Crystal, Space group, experiment, Functional, Result
Ti3CuZn2, P4/mmm, -, DFT (r2SCAN), average QTAIM atomic volume of Ti 11.9 Å3; average QTAIM atomic volume of Cu 17.5 Å3; average QTAIM atomic volume of Zn 18.4 Å3
CsNaPdSb2, "Cmcm, #63", -, r2SCAN+rVV10, 5p-projected electron count per Sb site in the occupied bands 3.8; occupied Sb 5p band center relative to the valence band maximum -2.05 eV
WCrPt6, "P4/mmm, #123", -, DFT (r2SCAN), absolute local spin moment on W including SOC 0.32 μB; absolute local spin moment on Cr including SOC 3.47 μB; net spin moment with SOC 4.22 μB per formula unit
LiEuUF8, "I-4, #82", -, r2SCAN+U, enthalpy of formation -3.8 eV per atom
rhombohedral bismuth telluride, -, "band gap = 0.13 eV (rhombohedral tetradymite, earlier experiments)", hybrid DFT (HSE06), calculated E_gap 0.9 eV
Ni7AlSb2As2, "I4/mmm, #139", -, DFT (r2SCAN), enthalpy of formation -0.3 eV per atom
LiCa2Ge3, "Pnnm, #58", -, DFT (r2SCAN), "lightness (L*) 70; CIELAB a* -1; yellowness (b*) -1; CIE 1976 a,b chroma 2"
YIrAl4, "Cmcm, #63", -, DFT (r2SCAN), average QTAIM atomic volume of Y 16.0 Å3; average QTAIM atomic volume of Ir 36.7 Å3; average QTAIM atomic volume of Al 14.2 Å3